DFT results

crystal  space group  case  functional  result  observed
CuBeAuGeTe₄  I4̄, #82  temperature: 600, bands: hse06, carriers: electrons, doping: 19  strained cells' stresses (r²SCAN+rVV10)  longitudinal modulus, as AMSET was given it 95 GPa  -
2H-NbSe₂  -  -  r2SCAN  bulk modulus 33 GPa  bulk modulus = 41 GPa
1T-TaSe₂  -  -  r²SCAN, from the optical spectrum  plasma energy of the free electrons 4.61 eV  TaSe2 (P63/mmc): plasma energy = 0.746 eV (along c, from the spectral weight below 2,000 cm⁻¹, by infrared reflectivity, on a single crystal)
Pt2Ga  I4/mmm  -  r2SCAN  density 17.17 g/cm³; cohesive energy 5.21 eV/atom; states at Fermi level 0.327 per eV per atom  -